crystal, space group, case, functional, remark, cell volume per atom [Å^3/atom], observed
SmNi2P2, Fmmm, (001) in-plane biaxial strain of +2%, GGA-PBEsol, -, 14, -
MoAl, Fd-3m, -, GGA-PBEsol, -, 15, -
ScNi4Ga, F-43m, -, SevenNet-0 (machine-learned potential), -, 13, -
PbMgSnHgTe4, P2/m, -, r²SCAN, -, 31, -
L12 Pt3Cu, Pm-3m, -, rSCAN, -, 14, -
MoSi2-type Ti2Zn, -, -, SCAN, -, 16, -
CdIn2GeO6, R-3, -, DFT-LDA, -, 12, -
tin dioxide, Pbca, (001) in-plane biaxial strain of +0.5%, GGA-PBEsol, -, 11, unstrained SnO2 (P42/mnm): volume 11.92 Å³/atom (diffraction)
magnesium pyrovanadate, C2/m, (100) in-plane biaxial strain of -1%, GGA-PBEsol, -, 12, unstrained Mg2V2O7 (P-1): volume 12.13 Å³/atom (diffraction)
Ge2N2S, I4/mmm, -, SG4, -, 16, -
TiMoSi2, Pmn2_1, -, TM, -, 14, -
Pt5Ga, C2/m, -, MACE-MPA-0 (machine-learned potential), -, 15, -
YRuSi, P4/nmm, -, r²SCAN+rVV10, -, 19, -
WTa2Mo6, P-31m, -, PET-OMat-S (machine-learned potential), -, 16, -
YTlGeCl6, P312, -, HSE, -, 33, -
MgZnTe2, P-4m2, -, PBEsol+D3(BJ), -, 29, -
Ti3Rh, Pm-3m, -, PET-OMat-S (machine-learned potential), -, 16, -
HfNi2Ga, Fm-3m, -, GGA-PBEsol, -, 13, volume 13.81 Å³/atom (diffraction)
TiFeO3, Amm2, -, r²SCAN, -, 12, TiFeO3 (R-3): volume 10.53 Å³/atom (diffraction)
AuSn2, R-3m, -, r²SCAN+rVV10, -, 25, AuSn2 (Pbca): volume 23.72 Å³/atom (diffraction)
InB5P4As2, P3m1, -, HSE, -, 14, -
Ta2RuAlN2, P4/nmm, -, GGA-PBEsol, -, 12, -
Hg2Mg3S3Te2, R3m, -, GGA-PBEsol, -, 27, -
In3AlAs2Bi2, P3m1, -, PET-OMat-S (machine-learned potential), -, 33, -
Li2AlO2F, P-3m1, -, GGA-PBEsol, -, 8, -
palmierite-type Ba3Nb2O8, R-3m, -, vdW-DF2, -, 19, volume 17.29 Å³/atom (diffraction)
Y2Ni4Si2AsP, Amm2, -, rMS-RPBEl, -, 15, -
PtCdAgZn, P4mm, -, HSE03+SOC, doubtful: it relaxed to a cell whose proportions differ from the given one's by over 8%, 17, -
Sc4As3S, Cmmm, -, DFT-LDA, -, 19, -
KNaLiAs, R3m, -, GGA-PBEsol, -, 27, -
MgCd3Te3Se, R3m, -, GGA-PBEsol, -, 32, -
RuRh3, Cmmm, -, BEEF-vdW, -, 14, -